In the lab, TaON (C2/m) shows an optical gap of 2.15 eV (roughly, at an unstated temperature). At the r²SCANh level, TaON (space group C2/m) shows a theoretical bandgap energy of 3.3 eV.
According to r²SCAN+U, Fe8O9 (space group P-1) has an average volume per atom of 11 Å^3/atom.
According to r²SCAN+rVV10, Gd<sub>5</sub>N (space group R-3m) has an elongation ratio of the Wulff shape of 1, a Wulff shape flatness of 1.17, a surface area fraction of the dominant form on the equilibrium crystal shape of 31 %, a Wulff-averaged surface energy of 1.061 J/m^2, a formation energy of a 5 nm nanoparticle of -0.327 eV/atom and a Wulff crystal sphericity of 0.93.
At the r²SCAN+rVV10 level, Zn2SiSe4 (space group I-4) shows a theoretical bandgap energy of 2.3 eV.
According to r²SCAN+rVV10, the (001) surface of Bi4B6O15 (space group C2/c) has an ionization potential (IP) of 7.0 eV.
According to HSE06, LaSnSbO6 (space group P312) has a theoretical bandgap energy of 5.1 eV.
At the r²SCAN+rVV10 level, Sm2Rh2Cu (space group Immm) (remark: 4f levels left out) shows a theoretical bandgap energy of 0.0 eV.
According to r2SCAN, ScCu3 (space group I4/mmm) has a mass per unit volume of 7.05 g cm⁻³, an energy above the convex hull of competing phases of 71 meV per atom, a cohesive energy of 4.08 eV/atom and a D(E<sub>F</sub>) of 0.38 per eV per atom.
According to r²SCAN+rVV10, BiCd<sub>2</sub>AlO<sub>6</sub> (010) (space group P2<sub>1</sub>/c) has a surface energy γ of 1.5 J/m^2.
In experiments on CaF2 (Fm-3m), the band gap is 12.2 eV. According to HSE06, Ni2In-type CaF<sub>2</sub> has a theoretical bandgap energy of 8.3 eV.
According to HSE06, NaLa<sub>2</sub>CuW<sub>4</sub>O<sub>16</sub> (space group P1) has a theoretical smallest direct gap of 3.05 eV, a theoretical fundamental gap including spin–orbit effects of 2.94 eV, a mass per unit volume of 6.84 g cm⁻³ and an energy above the convex hull of competing phases of 11 meV per atom.
According to r2SCAN, YTiNi (space group P4/nmm) has a theoretical bandgap energy of 0.0 eV.
According to r2SCAN, Zr<sub>2</sub>CoSi<sub>2</sub> (space group C2/m) has a ΔH<sub>f</sub> of -0.9 eV/atom.
According to RPBE, AgSn<sub>3</sub>Se<sub>4</sub> (space group Cmmm) (remark: on (010)) has an electrochemical double layer capacitance per unit area at the RPBE level of 14.2 μF/cm² and a zero-charge potential calculated with the RPBE functional of -0.23 V.
According to r²SCAN, against HSE06's band edges, Na in an interstitial position in ZrOSe (space group P2<sub>1</sub>3) has an E<sub>C</sub> − E<sub>D</sub> of 0.04 eV and a deepest defect energy level (above the VBM or below the CBM, whichever is closer) of 0.04 eV.
At the r²SCAN+rVV10 level, Dy<sub>2</sub>O<sub>2</sub>(CN<sub>2</sub>) (space group P-3m1) shows a bulk modulus of 139 GPa.